rhombohedral Al₂Te₃ in R3 / PBE / calculated smallest valence-to-conduction band gap at the same k-point: 0.774 eV [lab value: Al2Te3 (wurtzite, P63mc): optical gap 2.2 eV (300 K)]
rhombohedral GeSi₁₃ in R3m / PBE / calculated smallest valence-to-conduction band gap at the same k-point: 1.339 eV
monoclinic ordered Sn₀.₂₅Ge₀.₇₅Te₀.₂₅Se₀.₇₅ in Pm, +2.4% biaxial strain parallel to (001) / HSE06@PBE / calculated smallest valence-to-conduction band gap at the same k-point: 1.226 eV
orthorhombic AgAuO in Cmme, +2.4% uniaxial deformation along [100] / PBEsol / calculated smallest valence-to-conduction band gap at the same k-point: 0.592 eV
willemite-II Si3N4 in I-43d, -3% biaxial strain in the (110) plane / HSE06@PBE / calculated smallest valence-to-conduction band gap at the same k-point: 5.475 eV [lab value: unstrained Si3N4 (γ, spinel, Fd-3m): band gap 5.05 eV]
tetragonal ordered BaZr₀.₅Hf₀.₅O₃ in P4/mmm / HSE06@PBE / calculated smallest valence-to-conduction band gap at the same k-point: 5.335 eV
orthorhombic ordered Ti₀.₅Zr₀.₅O₂ in Cmmm, same cell size and shape as HfZrO₄ / HSE06 / calculated smallest valence-to-conduction band gap at the same k-point: 3.543 eV [lab value: unstrained Ti0.5Zr0.5O2 (alloy, Pbcn): band gap 3.65 eV (diffuse reflectance at room temperature)]
CaHf2O5 in Cmcm, on the lattice of CaTi2O5 / mBJ / calculated smallest valence-to-conduction band gap at the same k-point: 6.665 eV
rhombohedral ordered CdSe₀.₅Te₀.₅ in R3m / HSE06@PBE / calculated smallest valence-to-conduction band gap at the same k-point: 0.898 eV
rhombohedral CaZnC₂O₆ in R3̄ / PBE0@PBE / calculated smallest valence-to-conduction band gap at the same k-point: 8.018 eV
hexagonal RbNaBeF₄ in P6₃, same cell size and shape as KNaBeF₄ / vdW-DF-cx / calculated smallest valence-to-conduction band gap at the same k-point: 6.657 eV
wurtzite GaP in P6₃mc, +1.6% biaxial strain parallel to (101̄0) / GW (G0W0@PBE) / calculated smallest valence-to-conduction band gap at the same k-point: 1.957 eV [lab value: GaP (P63mc): band gap 2.19 eV (nanostructure, film, 10 K, photoluminescence excitation)]
trigonal Ge₂Sc₂Te₅ in P3̄m1 / GW (G0W0@PBE) / calculated smallest valence-to-conduction band gap at the same k-point: 0.998 eV
tetragonal KLaTi₂O₆ in P4/mmm, applied [100]–[001] shear of +1.2% / PBE0 / calculated smallest valence-to-conduction band gap at the same k-point: 4.290 eV
ferroelectric LiNbO₃, +1.5% biaxial strain parallel to (0001) / HSE06@PBE / calculated smallest valence-to-conduction band gap at the same k-point: 5.452 eV [lab value: unstrained LiNbO3 (R3c): smallest direct gap 4.0 eV (single crystal, 298 K, direct transition)]
hexagonal ordered W₀.₂₅Mo₀.₇₅S₁.₅Se₀.₅ in P6̄m2, +0.75% uniaxial deformation along [112̄0] / optB88-vdW / calculated smallest valence-to-conduction band gap at the same k-point: 0.761 eV
trigonal Sb₆TeSe₅ in P3m1 / B3LYP (remark: doubtful: the step to a band edge, which was taken from another method's bands, may not hold here) / calculated smallest valence-to-conduction band gap at the same k-point: 0.814 eV
cubic Li₃Sb, +1.2% biaxial strain parallel to (111) / B3LYP / calculated smallest valence-to-conduction band gap at the same k-point: 3.265 eV [lab value: Li3Sb (Fm-3m): smallest direct gap 3.1 eV (film, optical)]
2H-SnS₂ / LDA / calculated smallest valence-to-conduction band gap at the same k-point: 1.458 eV [lab value: smallest direct gap 2.88 eV (CdI2 type, single crystal, forbidden direct transitions, optical absorption)]
orthorhombic ordered Sn₀.₂₅Si₀.₇₅O₂ in Immm / PBE / calculated smallest valence-to-conduction band gap at the same k-point: 3.440 eV
rhombohedral ordered MgGe₀.₅Si₀.₅O₃ in R3, -1.2% biaxial strain parallel to (0001) / HSE06@PBE / calculated smallest valence-to-conduction band gap at the same k-point: 6.866 eV
SbI3 in P63, -3.6% uniaxial strain along [11-20] / LDA / calculated smallest valence-to-conduction band gap at the same k-point: 1.738 eV [lab value: unstrained SbI3 (R-3): band gap 2.3 eV]
cubic Cs₂SnCl₆ in Fm3̄m / HSE06@PBE / calculated smallest valence-to-conduction band gap at the same k-point: 3.888 eV [lab value: optical gap 4.89 eV (powder, diffuse reflectance)]
trigonal Cd₄Zn₂S₅Te in P3m1 / WC (remark: doubtful: the gap is so narrow that the bands may be crossed or inverted) / calculated smallest valence-to-conduction band gap at the same k-point: 0.132 eV